(NH4)2Ni(H2P2O7)2·2H2O (P-1): calculated and measured properties

Volume: calculated: r²SCAN+U+rVV10 9 Å³/atom | expt.: 9.62 Å³/atom (301 K, diffraction)